Computed values

1. AgNa$_{5}$O$_{4}$ (C2/m, monoclinic): r²SCAN cell volume per atom 15 Å³ per atom
2. Ca$_{2}$FP (Pmmn, orthorhombic): r²SCAN cell volume per atom 21 Å³ per atom
3. O$_{10}$Si$_{3}$SrY$_{2}$ (P-1, triclinic): r²SCAN cell volume per atom 13 Å³ per atom; vs measured: volume 12.83 Å³/atom (diffraction)
4. La$_{2}$SnTe (C2/c, monoclinic): r²SCAN cell volume per atom 35 Å³ per atom
5. Cl$_{6}$GdNa$_{3}$ (R-3, rhombohedral): r2SCAN+rVV10 cell volume per atom 26 Å³ per atom
6. Hf2Ta2Al3 (P6/mmm): r²SCAN cell volume per atom 18 Å³ per atom
7. Ho$_{2}$NiSi (Amm2, orthorhombic): r²SCAN cell volume per atom 21 Å³ per atom
8. CeVO3 (Pnma): r²SCAN cell volume per atom 12 Å³ per atom; vs measured: volume 11.87 Å³/atom (diffraction)
9. MoNb$_{3}$Ru (Cmcm, orthorhombic): r2SCAN+rVV10 cell volume per atom 16 Å³ per atom
10. AlSSi (Cmcm, orthorhombic): r²SCAN cell volume per atom 29 Å³ per atom
11. FeIr$_{3}$Y$_{2}$ (P6$_{3}$/mmc, hexagonal): r²SCAN cell volume per atom 18 Å³ per atom
12. silver thioarsenate (I-42m, tetragonal): HSE cell volume per atom 23 Å³ per atom; vs measured: Ag3AsS4 (Pmn21): volume 22.33 Å³/atom (diffraction)
13. Ge$_{3}$NdV (P6$_{3}$/mmc, hexagonal): r²SCAN cell volume per atom 19 Å³ per atom
14. MnCoAl5 (P4/mmm): r²SCAN cell volume per atom 15 Å³ per atom
15. AsClCo$_{2}$O$_{4}$ (P4/nmm, tetragonal): r²SCAN cell volume per atom 12 Å³ per atom; vs measured: AsClCo2O4 (P21/m): volume 13.98 Å³/atom (diffraction)
16. W (P42/mnm), no spin: r²SCAN cell volume per atom 16 Å³ per atom; vs measured: W (Im-3m): volume 15.85 Å³/atom (298 K, diffraction)